{"formula": "HfSn3Se8", "sg": "Cmmm", "case": "at 1 GPa", "xc": "r2SCAN", "density of states N(E) averaged over approximately EF ± 0.4 eV [states/eV per atom]": 0.306}
{"formula": "BiBrZn2", "sg": "R3m", "xc": "PBE+rVV10L", "atomic volume [A^3/atom]": 31}
{"formula": "FeNi6Os", "sg": "C2/m", "case": "-3% (001) biaxial strain", "xc": "PBE", "atomic volume [A^3/atom]": 11}
{"formula": "ClPPbSr", "case": "nanosheet", "xc": "PBEsol", "calculated band gap [eV]": 1.5}
{"formula": "NbSi2Ta", "sg": "R-3m", "xc": "WC", "density of states N(E) averaged over approximately EF ± 0.2 eV [states/eV per atom]": 0.646, "⟨vF⟩ [10⁵ m/s]": 4.892}
{"formula": "O4SiTi", "sg": "I-4", "case": "at the lattice parameters of GeSiO4", "xc": "PBE", "calculated band gap [eV]": 4.3}
{"formula": "AlPPt2Ti2", "sg": "R3m", "xc": "PBE", "a-axis lattice constant [Å]": 4.189, "c lattice constant [Å]": 20.64, "density ρ [g/cc]": 8.638, "mean NN distance [Å]": 2.550}
{"formula": "Al3B2N6Y", "sg": "P3m1", "xc": "PBE", "atomic volume [A^3/atom]": 10}
{"formula": "TaNbN2", "sg": "P-6m2", "case": "on the lattice of TaNbC2", "xc": "rSCAN", "remark": "doubtful", "density of states N(E) averaged over approximately EF ± 0.2 eV [states/eV per atom]": 0.054}
{"formula": "wurtzite InSb", "sg": "P6_3mc", "case": "+2% (10-10) biaxial strain", "experiment": "unstrained InSb (F-43m): volume = 34.12 Å³/atom (diffraction)", "xc": "AM05", "atomic volume [A^3/atom]": 36}
{"formula": "BSc3Sn", "sg": "Pm-3m", "case": "ε_[111] = -2%, uniaxial", "experiment": "unstrained BSc3Sn (Pm-3m): volume = 19.10 Å³/atom (diffraction)", "xc": "PBE", "atomic volume [A^3/atom]": 20}
{"formula": "Sc3BTl", "sg": "Pm-3m", "experiment": "volume = 18.47 Å³/atom (diffraction)", "xc": "PBE", "atomic volume [A^3/atom]": 21}
{"formula": "Hf3PtS8", "sg": "R-3m", "xc": "GLLB-SC", "me* [m₀]": 0.43}
{"formula": "IrO6RuV2", "sg": "R3", "xc": "r²SCAN+rVV10", "magnetization M [μB per atom]": 0.3}
{"formula": "rock-salt HLi", "case": "ε_[110] = +3%, uniaxial", "experiment": "unstrained HLi (cubic, Fm-3m): density = 0.78 g/cm³ (298 K)", "xc": "PBE", "density ρ [g/cc]": 0.805, "mean NN distance [Å]": 1.989, "d_min(H–first shell) [Å]": 1.989, "maximum first-shell H–neighbour separation r_max [Å]": 2.030, "average Poisson strain [%]": -0.195}
{"formula": "N5Sc4Y", "sg": "R-3m", "xc": "PET-MAD-S 1.6 (machine-learned potential)", "remark": "without LO-TO splitting", "highest phonon wavenumber at q = 0 (without LO–TO splitting) [1/cm]": 645}